At the PBEsol level, beta-Y2Si2O7 (uniaxially strained by +1% along [001]) shows an electron effective mass of 0.51 m_e. At the PBE level, cubic diamond (C) (ε_biax = +1% in the (111) plane, all other strains zero) (remark: without LO-TO splitting) shows a maximum zone-center phonon frequency (no LO-TO splitting) of 1289 cm⁻¹. As measured, unstrained C (diamond, Fd-3m) has a highest zone-centre phonon of 1332 cm⁻¹ (single crystal, T2g, Raman). At the PBEsol level, trigonal CaCdZnO3 (calcium cadmium zinc oxide) in P3m1 shows a calculated band gap of 0.6 eV. At the PBE level, cubic S1 Sn1 Te1 in F-43m shows a mean atomic volume of 30 Å^3/atom. At the PET-OMat-S (machine-learned potential) level, tetragonal La2ScFeO6 (lanthanum scandium iron oxide) in P4/mmm shows a mean atomic volume of 13 Å^3/atom. According to PBE+D3(BJ), monoclinic GaNbS4 (gallium niobium sulfide) in P2/m has a lowest Γ-point phonon frequency excluding acoustic modes (imaginary reported as negative) of -250.8 cm⁻¹. At the vdW-DF-cx level, cubic perovskite BaZrO3 shows a calculated band gap of 3.1 eV. Measurements on it find a band gap of 5.33 eV (cubic perovskite). According to PBEsol, hexagonal HfZr intermetallic in P-6m2 ((0001)-plane biaxial strain: -4.5%) has a lowest Γ-point phonon frequency excluding acoustic modes (imaginary reported as negative) of 62.55 cm⁻¹. At the HSE06@PBE level, tetragonal Br8 F1 N1 Tl12 in P4/m (under +1.5% shear between [001] and [100]) shows a calculated band gap of 1.7 eV. At the PBEsol level, Pd in Fm-3m shows a bulk modulus of 204 GPa. In the lab, it shows a bulk modulus of 180.8 GPa (300 K). According to LAK, tetragonal Ge2 O6 Ti1 Zr1 in P4mm has a calculated band gap of 2.0 eV. According to PBE, orthorhombic Ba2 Br2 O1 in Cmmm has an enthalpy of formation of -2.4 eV atom⁻¹. According to PBE, monoclinic PtNi3Ge4 (platinum nickel germanide) in P21/m has a theoretical density of 9.432 g/cc, a mean distance to the closest neighbouring atom of 2.392 Å, an a of 5.964 Å, a cell length b of 3.557 Å, a unit-cell parameter c of 10.98 Å and a conventional-cell β of 90.11 degrees. According to GFN1-xTB (tight binding), trigonal Bi4 Ge1 Te7 in P-3m1 (uniaxially strained by -1.5% along [1-100]) has a mean atomic volume of 29 Å^3/atom. At the PBEsol level, CeC3O6H3 in R3m (-2% biaxial strain in the (0001) plane) shows a spin polarization near E_F of 90.35 %, a maximum site-projected spin moment of 0.948 μB, an E_strain of 4.334 meV per atom and a mean in-plane stress (negative in compression) of -3.044 GPa. According to PBEsol, rhombohedral HfNb3N4 (hafnium niobium nitride) in R-3m (pressurized to 4 GPa) has a ΔV/V_0 of -1.209 %. According to mBJ, orthorhombic Cu1 H2 Na1 S2 in Pccm has an electron effective mass of 0.68 m_e. At the LDA level, Ag3Sb in Pm-3m shows a mean atomic volume of 18 Å^3/atom. Experimentally, Ag3Sb (Pmm2) has a volume of 18.69 Å³/atom (diffraction). At the PBEsol level, orthorhombic Mn2FePtNi12 intermetallic in Pmmm shows an enthalpy of formation of -0.1 eV atom⁻¹. At the PBE level, PbSiC2 in P3m1 shows an enthalpy of formation of 0.8 eV atom⁻¹. According to LDA, beta-Ag2Te in P21/c has a bulk modulus of 79 GPa. In the lab, it shows a bulk modulus of 66.48 GPa (monoclinic beta-Ag2Te, powder, 300 K, high-pressure XRD). At the r2SCAN level, GeSi3 in P3m1 (+1.6% uniaxial strain along [0001]) shows a mean atomic volume of 21 Å^3/atom. According to PBEsol, tetragonal La2VAlO6 (lanthanum vanadium aluminum oxide) in P4/mmm has a theoretical density of 6.740 g/cc, a mean distance to the closest neighbouring atom of 2.048 Å, an a of 3.809 Å, a unit-cell parameter c of 7.671 Å and a mean bond length between the V site and its 6 nearest neighbours of 1.928 Å. At the PBE level, tetragonal Ge1 Si5 in I-4m2 ((110)-plane biaxial strain: -0.5%) shows a calculated band gap of 0.5 eV. At the PBEsol level, tetragonal RuRhCo2 intermetallic in P4/mmm (remark: doubtful) shows a net magnetization of 0.6 Bohr magnetons per atom. At the SevenNet-l3i5 (machine-learned potential) level, TiYAl2O6 in P-3m1 shows a mean atomic volume of 11 Å^3/atom. According to optB88-vdW, hexagonal-diamond Ge in P63/mmc (at 1.5 GPa) has a lowest Γ-point phonon frequency excluding acoustic modes (imaginary reported as negative) of 48.18 cm⁻¹. At the EAM (force field) level, orthorhombic Ti2W3 intermetallic in Fmmm ((010)-plane biaxial strain: -2.25%) shows an E_strain of 22.58 meV per atom and a mean in-plane stress (negative in compression) of -10.13 GPa. At the SCAN level, trigonal Al2 N1 P1 in P3m1 (ε_biax = +2.4% in the (10-10) plane, all other strains zero) shows a calculated band gap of 0.0 eV. According to PBE+D3(BJ), trigonal NbBiCl (niobium bismuth chloride) in P3m1 has a theoretical density of 8.250 g/cc, a mean distance to the closest neighbouring atom of 2.693 Å, an a of 3.235 Å, a unit-cell parameter c of 7.493 Å and a mean bond length between the Bi site and its 3 nearest neighbours of 3.059 Å. According to LDA, zinc-blende AlP in F-43m (ε = +3.6% along [110], all other strain components zero) has a hole conductivity effective mass (directional harmonic mean) of 0.336 m_e, an E_strain of 12.41 meV per atom and an axial stress under uniaxial loading (tensile positive) of 5.433 GPa. At the PBEsol level, B1 PbSe (pressurized to 1 GPa) shows a T_m of 1385 K. Experiment gives PbSe (clausthalite, Fm-3m) at ambient pressure a melting point of 1065 °C.